{"compound": "AlIn5P6", "space_group": "No. 8", "method": "r²SCAN", "average of the 4 shortest interatomic distances from the P site [Å]": 2.525}
{"compound": "Tb2Cr6Fe6Ni5", "space_group": "R-3m", "method": "GGA-PBE", "E_f [eV per atom]": 0.1}
{"compound": "TaSbO5", "space_group": "No. 63", "method": "r²SCAN", "V/N [Å³ per atom]": 18}
{"compound": "In2CuAgPt4", "space_group": "No. 123", "system": "-1.5% uniaxial strain along [110]", "method": "DFT-LDA", "avg. transverse strain ε_T [%]": 0.499}
{"compound": "Ga4Te3Se", "space_group": "P3m1", "system": "+1.5% biaxial strain in the (0001) plane", "method": "PET-OMAD-S+D3(BJ) (machine-learned potential)", "elastic strain energy [meV atom⁻¹]": 3.584, "average in-plane stress (σ_xx + σ_yy)/2 (tensile > 0) [GPa]": 1.378}
{"compound": "AlN", "space_group": "P-6m2", "method": "PET-OMat-S+D3(BJ) (machine-learned potential)", "V/N [Å³ per atom]": 9, "expt.": "AlN (P63mc): volume = 10.43 Å³/atom (diffraction)"}
{"compound": "calcium orthostannate", "space_group": "No. 55", "method": "PET-MAD-S 1.6+D3(BJ) (machine-learned potential)", "remark": "without LO-TO splitting", "highest phonon wavenumber at q = 0 (without LO–TO splitting) [cm⁻¹]": 616}
{"compound": "ordered W0.5Mo0.5Se2", "space_group": "No. 187", "method": "optB88-vdW", "V/N [Å³ per atom]": 21}
{"compound": "Ni4B3", "space_group": "C2/c", "method": "vdW-DF-C09", "DOS within ~0.4 eV of E_F [states/eV per atom]": 0.434}
{"compound": "CoMn3Cs2F12", "space_group": "No. 166", "method": "PBE+U", "maximum spin magnetic moment on a single atom [μB]": 4.410}
{"compound": "MgHgZnTe3", "space_group": "P3m1", "system": "P3m1 order with 33% unlike pairs", "method": "SevenNet-0 (machine-learned potential)", "V/N [Å³ per atom]": 34}
{"compound": "CuCr2Se4", "space_group": "Fd-3m", "method": "GGA-PBEsol", "lattice parameter a [Å]": 10.22, "theoretical density [g/cm3]": 6.010, "avg. NN distance r_NN [Å]": 2.383, "d_min(Cu–first shell) [Å]": 2.343, "maximum distance from Cu to its first-shell neighbors [Å]": 2.343, "expt.": "a = 10.365 Å (spinel), density = 5.818 g/cm³ (spinel, ceramic, X-ray density)"}
{"compound": "B27 titanium monosilicide", "system": "+2% uniaxial strain along [001]", "method": "r²SCAN", "lattice parameter a [Å]": 6.479, "unit cell dimension b [Å]": 3.621, "c-axis length [Å]": 5.091, "theoretical density [g/cm3]": 4.224, "avg. NN distance r_NN [Å]": 2.484, "d_min(Si–first shell) [Å]": 2.396, "expt.": "TiSi (Pnma): a = 6.55, b = 3.64, c = 4.99 Å (published cell of synthetic TiSi, on the paper's own axes); unstrained TiSi (FeB type, Pnma): density = 4.34 g/cm³"}
{"compound": "SnPt2YP", "space_group": "No. 129", "method": "PET-MAD-S 1.6 (machine-learned potential)", "lowest zone-center optical phonon frequency (negative if imaginary) [cm⁻¹]": -37.67}
{"compound": "TaVSi4", "space_group": "No. 12", "method": "r²SCAN", "theoretical density [g/cm3]": 7.005, "avg. NN distance r_NN [Å]": 2.575, "lattice parameter a [Å]": 8.577, "unit cell dimension b [Å]": 3.201, "c-axis length [Å]": 6.401, "∠(a, c) of the conventional cell [degrees]": 111.8}
{"compound": "rock-salt indium monotelluride", "system": "+1% biaxial strain in the (001) plane", "method": "DFT-LDA", "V/N [Å³ per atom]": 28, "expt.": "unstrained InTe (Fm-3m): volume = 29.22 Å³/atom (diffraction)"}
{"compound": "SrCo2P2", "space_group": "I4/mmm", "system": "-0.8% uniaxial strain along [001]", "method": "GGA-PBEsol", "remark": "doubtful", "avg. transverse strain ε_T [%]": 0.259}
{"compound": "ordered Sn0.25Si0.75", "space_group": "No. 31", "method": "PBE0@PBE", "calculated minimum direct band gap [eV]": 1.369}
{"compound": "Fe3Co", "space_group": "No. 123", "system": "-0.75% biaxial strain in the (001) plane", "method": "GGA-PBEsol", "lattice parameter a [Å]": 2.775, "c-axis length [Å]": 5.673, "theoretical density [g/cm3]": 8.605, "avg. NN distance r_NN [Å]": 2.419, "d_min(Co–first shell) [Å]": 2.417, "maximum distance from Co to its first-shell neighbors [Å]": 2.417}
{"compound": "ordered SnS0.6Se1.4", "space_group": "No. 156", "system": "+1.5% biaxial strain in the (0001) plane", "method": "HSE06@PBE", "calculated minimum direct band gap [eV]": 1.648}
{"compound": "TiZrSn2O6", "space_group": "No. 99", "system": "at 2 GPa", "method": "MS2", "calculated minimum direct band gap [eV]": 2.304}
{"compound": "ordered Hf0.25Ti0.75O2", "space_group": "No. 21", "system": "+1.5% uniaxial strain along [100]", "method": "GFN1-xTB (tight binding)", "remark": "doubtful", "hole effective mass m_h* harmonically averaged over directions [m_e]": 3.749}
{"compound": "AgMo2Te4", "space_group": "No. 227", "method": "GGA-PBEsol", "V/N [Å³ per atom]": 27}
{"compound": "cesium calcium iodide", "space_group": "No. 62", "system": "on the lattice of RbCaI3", "method": "GGA-PBEsol", "avg. NN distance r_NN [Å]": 3.193, "average of the 8 shortest interatomic distances from the Cs site [Å]": 3.804}
{"compound": "RuNi", "space_group": "No. 25", "system": "on the lattice of NiFe", "method": "GGA-PBE", "DOS within ~0.2 eV of E_F [states/eV per atom]": 1.125}
{"compound": "TiNb2HfO8", "space_group": "No. 6", "method": "SevenNet-0 (machine-learned potential)", "V/N [Å³ per atom]": 12}
{"compound": "Al2InP3", "space_group": "No. 156", "system": "+3.6% shear strain between [0001] and [1-100]", "method": "GW (G₀W₀@LDA)", "calculated VBM–CBM gap [eV]": 1.8}
{"compound": "ordered W0.5Mo0.5N", "space_group": "No. 164", "system": "+1% biaxial strain in the (0001) plane", "method": "GGA-PBEsol", "lattice parameter a [Å]": 2.860, "c-axis length [Å]": 5.660, "theoretical density [g/cm3]": 12.75, "avg. NN distance r_NN [Å]": 2.172, "d_min(Mo–first shell) [Å]": 2.180, "maximum distance from Mo to its first-shell neighbors [Å]": 2.180}
{"compound": "ScYSb4", "space_group": "No. 38", "method": "GGA-PBE", "V/N [Å³ per atom]": 26}
{"compound": "Na3AsP2H18", "space_group": "No. 164", "system": "-1.5% biaxial strain in the (10-10) plane", "method": "HSE", "calculated minimum direct band gap [eV]": 1.563}
{"compound": "Y3TiO6", "space_group": "P-62m", "system": "+2% biaxial strain in the (0001) plane", "method": "r²SCAN", "DOS within ~0.2 eV of E_F [states/eV per atom]": 0.375, "spin polarization near E_F [%]": 76.30, "maximum spin magnetic moment on a single atom [μB]": 0.655, "average in-plane stress (σ_xx + σ_yy)/2 (tensile > 0) [GPa]": 2.999}
{"compound": "MgGeN2", "space_group": "R3m", "method": "PBE+D3", "G_Hill [GPa]": 59.11, "VRH-averaged elastic modulus E [GPa]": 152.0, "stiffness matrix element C11 [GPa]": 215.8, "stiffness matrix element C12 [GPa]": 82.47, "stiffness matrix element C13 [GPa]": 46.99}